{"compound": "zirconium orthogermanate (ZrGeO₄)", "space_group": "Pmn2₁", "system": "+3% biaxial strain parallel to (100)", "method": "HSE06@PBE", "calculated minimum direct energy gap [eV]": 3.475}
{"compound": "S₈VW₃", "space_group": "P-6m2", "system": "-1.5% biaxial strain parallel to (0001)", "method": "PBE+D3(BJ)", "D(E) averaged from about 0.4 eV below to about 0.4 eV above EF [states/eV per atom]": 0.171, "spin polarisation near the Fermi level [%]": -17.51, "largest on-site spin moment [μ_B]": 0.663, "strain energy [meV per atom]": 7.357, "average of the two in-plane principal stresses (tension taken as positive) [GPa]": -4.512}
{"compound": "ScGe2InTe5", "space_group": "P3m1", "method": "PBE", "remark": "doubtful", "D(E) averaged from about 0.2 eV below to about 0.2 eV above EF [states/eV per atom]": 0.141}
{"compound": "Ca₂Ga₂HgO₆", "space_group": "R-3m", "method": "MACE-MPA-0 (machine-learned potential)", "lowest Γ-point phonon frequency excluding acoustic modes (imaginary reported as negative) [1/cm]": -201.1}
{"compound": "vacancy-ordered double perovskite cesium hexachlorotellurate(IV)", "space_group": "Fm-3m", "system": "at 1 GPa", "method": "PBEsol", "average volume per atom [Å^3/atom]": 29.4, "experiment": "Cs2TeCl6 (Fm-3m) at ambient pressure: volume 31.69 Å³/atom (diffraction)"}
{"compound": "GeHf₂O₈Si", "space_group": "Pm", "method": "MACE-MPA-0 (machine-learned potential)", "bulk modulus [GPa]": 210}
{"compound": "boron nitride (BN)", "system": "free-standing 2D crystal", "method": "PBE", "calculated band gap [eV]": 4.68}
{"compound": "Ge₃Si₄Sn₅", "space_group": "P3m1", "method": "PBEsol", "unit-cell parameter a [Å]": 4.174, "unit-cell edge length c [Å]": 21.00, "density [g/cm3]": 4.840, "average distance from each atom to its closest neighbor [Å]": 2.516, "shortest Ge nearest-neighbour distance [Å]": 2.430, "maximum distance from Ge to its first-shell neighbors [Å]": 2.656}
{"compound": "InN₂Sc", "space_group": "P-6m2", "method": "PET-OMat-S (machine-learned potential)", "remark": "without LO-TO splitting", "ω_max(Γ) [1/cm]": 529}
{"compound": "Ba₂O₆RuTi", "space_group": "Fm-3m", "method": "MACE-MPA-0 (machine-learned potential)", "average volume per atom [Å^3/atom]": 13.2}
{"compound": "S₃SeW₂", "system": "free-standing 2D crystal", "method": "LDA", "remark": "doubtful", "EA [eV]": 3.94}
{"compound": "InN₃Sc₂", "space_group": "P-3m1", "method": "MACE-MPA-0 (machine-learned potential)", "average volume per atom [Å^3/atom]": 12.0}
{"compound": "O₆Pb₂SnTi", "space_group": "Amm2", "method": "PBE", "enthalpy of formation [eV/atom]": -1.85}
{"compound": "Ni₆Pt", "space_group": "C2/m", "system": "ferromagnetic", "method": "AM05", "D(E) averaged from about 0.4 eV below to about 0.4 eV above EF [states/eV per atom]": 1.563, "spin polarisation near the Fermi level [%]": -57.93, "largest on-site spin moment [μ_B]": 0.650}
{"compound": "InS₃Sb", "space_group": "R3m", "system": "at the lattice parameters of InSbSe₃", "method": "LDA", "calculated minimum direct energy gap [eV]": 0.951}
{"compound": "Ga₂Y", "space_group": "P6/mmm", "system": "-3% axial strain in the [0001] direction", "method": "LAK", "D(E) averaged from about 0.2 eV below to about 0.2 eV above EF [states/eV per atom]": 0.423, "average Fermi velocity [10⁵ m/s]": 6.490, "stress along the uniaxial loading direction (positive for tension) [GPa]": -3.644}
{"compound": "ε-bismuth sesquioxide", "system": "-0.5% biaxial strain parallel to (100)", "method": "PBEsol", "unit-cell parameter a [Å]": 4.963, "cell length b [Å]": 12.57, "unit-cell edge length c [Å]": 5.567, "density [g/cm3]": 8.907, "average distance from each atom to its closest neighbor [Å]": 2.129, "shortest Bi nearest-neighbour distance [Å]": 2.111, "experiment": "Bi2O3 (Pccn): a = 4.955, b = 12.73, c = 5.585 Å (293 K, diffraction, on the paper's own axes); unstrained Bi2O3 (phase not stated): density 9.044 g/cm³ (from fused basic nitrate)"}
{"compound": "FeLa₂O₆Si", "space_group": "P4/mmm", "method": "PBE", "magnetic moment per atom [Bohr magnetons per atom]": 0.27}
{"compound": "C₃N₅Zr₈", "space_group": "C2/m", "system": "C2/m ordered phase, 29% dissimilar pairs", "method": "WC", "remark": "doubtful: it includes the strain energy of another functional's geometry", "enthalpy of formation [eV/atom]": -1.77}
{"compound": "AlInN₃Sc", "space_group": "P3m1", "method": "GW (G0W0 from PBE)", "calculated band gap [eV]": 2.79}
{"compound": "CoRu₃", "space_group": "Imm2", "method": "revTPSS", "magnetic moment per atom [Bohr magnetons per atom]": 0.19}
{"compound": "Br₆CsKPb₂", "space_group": "P4/mmm", "method": "PET-OMAD-S (machine-learned potential)", "lowest Γ-point phonon frequency excluding acoustic modes (imaginary reported as negative) [1/cm]": -59.42}
{"compound": "CsCl-type nickel monoaluminide", "system": "at the lattice parameters of RuAl", "method": "WC+SOC", "magnetic moment per atom [Bohr magnetons per atom]": 0.00}
{"compound": "AlN", "space_group": "P63/mmc", "method": "PBEsol", "average volume per atom [Å^3/atom]": 8.5, "experiment": "AlN (P63mc): volume 10.43 Å³/atom (diffraction)"}
{"compound": "WSSe", "system": "sheet, +1.6% biaxial strain in its plane", "method": "PBE", "calculated minimum direct energy gap [eV]": 1.509}
{"compound": "C₃Ge₂Sn₅", "space_group": "P3m1", "method": "RPBE", "remark": "doubtful: it includes the strain energy of another functional's geometry", "enthalpy of formation [eV/atom]": 0.64}
{"compound": "VTaO2Se2", "space_group": "Cmmm", "method": "MACE-MPA-0 (machine-learned potential)", "bulk modulus [GPa]": 76}
{"compound": "HfS₄Zr", "space_group": "P-3m1", "system": "at 2 GPa", "method": "GW (G0W0 from PBE)", "calculated band gap [eV]": 1.27}
{"compound": "NbO₆Pb₂Zr", "space_group": "P4/mmm", "system": "at 4 GPa", "method": "r2SCAN", "relative volume variation [%]": -2.088}
{"compound": "Fe₃Y", "space_group": "R-3m", "system": "+0.75% axial strain in the [0001] direction", "method": "r2SCAN", "magnetic moment per atom [Bohr magnetons per atom]": 1.64, "experiment": "unstrained Fe3Y (R-3m): saturation moment per atom 1.31 μB"}
{"compound": "Co₃Ge₅Tb₂", "space_group": "C2/c", "method": "PBE", "average volume per atom [Å^3/atom]": 16.4}
{"compound": "Cl₂CsK", "space_group": "R-3m", "system": "biaxially strained by +1% in the (0001) plane, cell otherwise fixed", "method": "PBEsol", "calculated minimum direct energy gap [eV]": 4.854}